- ordered Cd0.125Mg0.875S0.75Se0.25 (P3m1), +3% biaxial strain parallel to (0001): HSE06 calculated smallest direct gap 3.384 eV, hole mass (harmonic mean over directions) 0.765 m_e, energy relative to the unstrained cell 13.11 meV/atom, mean in-plane stress, positive in tension 2.908 GPa
- Pb4GeSe3Te2 (R-3m), on the lattice of Pb4SnSe3Te2: PBEsol calculated smallest direct gap 0.284 eV
- Rb2GeClBr5 (I4mm), under biaxial strain of +2.4% in the (001) plane, other dimensions fixed: r2SCAN calculated smallest direct gap 1.314 eV
- In5Sb3As2 (C2): HSE06 calculated smallest direct gap 0.262 eV; vs measured: InAs0.4Sb0.6 (alloy, F-43m): optical gap 0.1 eV (298 K, approximate composition of gap minimum; may be raised by Moss-Burstein shift, optical absorption)
- Cd5BeS3Te3 (Cm), -2.4% biaxial strain parallel to (001): LDA calculated smallest direct gap 0.503 eV
- Ge4RuP4 (P1), -2.25% uniaxial strain parallel to [100]: WC calculated smallest direct gap 1.088 eV
- B-Ta2O5, +2.25% uniaxial strain parallel to [100]: HSE06 calculated smallest direct gap 4.690 eV, energy relative to the unstrained cell 4.928 meV/atom, uniaxial stress, positive in tension 6.017 GPa; vs measured: unstrained Ta2O5 (Amm2): band gap 4.0 eV (powder, diffuse reflectance)
- Al3B2Sb5 (I-4m2): HSE06 calculated smallest direct gap 0.761 eV, hole mass (harmonic mean over directions) 0.203 m_e
- Tl2GaAl2N5 (I-4m2): r2SCAN0 calculated smallest direct gap 1.534 eV
- CdZn5SSe5 (P3m1): CAM-B3LYP calculated smallest direct gap 4.877 eV
- Zn2SSe (P-4m2): PBE0@PBE calculated smallest direct gap 3.490 eV
- SrCaY4O8 (Amm2): optB88-vdW calculated smallest direct gap 3.180 eV
- SrTiO3 (Amm2): PBEsol+U (remark: doubtful) calculated smallest direct gap 2.617 eV; vs measured: SrTiO3 (cubic perovskite, Pm-3m): smallest direct gap 3.75 eV (Γ-Γ)
- KTlBr2 (R-3m), in the KTlI2 lattice: HSE06 calculated smallest direct gap 4.273 eV, shear modulus (Hill average) 4.17 GPa, Young's modulus (Hill average) 9.96 GPa, elastic constant C11 11.48 GPa, elastic constant C12 2.66 GPa, elastic constant C13 2.00 GPa
- TiP2O6F2 (P-3), pressure: 1.5 GPa: HSE06+D3 calculated smallest direct gap 4.464 eV
- Pb5SnS5Se (P3m1): HSE12 calculated smallest direct gap 0.636 eV
- Ca2GeO4 (I4/mmm), at 16 GPa: r2SCANh calculated smallest direct gap 6.452 eV
- CsAuHgO2 (Cmme): GW (G0W0@HSE06) calculated smallest direct gap 2.672 eV
- Pb3In2O5Se (P4/mmm), in the Ba3In2O5Se lattice: r2SCAN calculated smallest direct gap 0.561 eV
- CdSnP2 chalcopyrite, -2% biaxial strain parallel to (100): HSE06 calculated smallest direct gap 1.254 eV, hole mass (harmonic mean over directions) 0.189 m_e, energy relative to the unstrained cell 6.243 meV/atom, mean in-plane stress, positive in tension -1.904 GPa; vs measured: unstrained CdSnP2 (chalcopyrite, I-42d): band gap 1.17 eV
- C12H14Cl2P2O8 (P-1): HSE06+D3(BJ) calculated smallest direct gap 4.258 eV
- CsNa2SbSe4 (I-42m), -0.8% uniaxial strain along [100]: HSE06 calculated smallest direct gap 2.735 eV, hole mass (harmonic mean over directions) 1.636 m_e, energy relative to the unstrained cell 0.212 meV/atom, uniaxial stress, positive in tension -0.207 GPa
- ordered In0.25Ga0.75P (P3m1), -1% biaxial strain parallel to (10-10): rev-vdW-DF2 calculated smallest direct gap 0.721 eV
- ordered Ga0.625Al0.375N (Amm2): HSE06 calculated smallest direct gap 3.802 eV
- Ba2NCl (R-3m): HSE06@PBE calculated smallest direct gap 2.050 eV
- Al5Sb3Se3 (Pmm2): LDA calculated smallest direct gap 0.718 eV
- Sn6H18F2N2Pd (C2/m), pressure: 3 GPa: MN15 calculated smallest direct gap 5.051 eV
- ordered Hf0.25Ti0.75S2 (R-3m): r2SCAN0 calculated smallest direct gap 1.630 eV
- SiF4 (C2/c): LC-ωPBE calculated smallest direct gap 16.17 eV
- NiAs-type BaO, -1.6% biaxial strain parallel to (11-20): HSE06 calculated smallest direct gap 3.833 eV, median energy of the optical transitions 9.628 eV, energy relative to the unstrained cell 4.716 meV/atom, mean in-plane stress, positive in tension -2.209 GPa; vs measured: unstrained BaO (NaCl type, Fm-3m): smallest direct gap 3.98 eV (single crystal, 2 K, direct gap at X point)
- ordered Sr0.8Ca0.2O (I4/m): LAK calculated smallest direct gap 4.018 eV
- C8H21NO4Te (P-1): HSE06+D3(BJ) calculated smallest direct gap 4.806 eV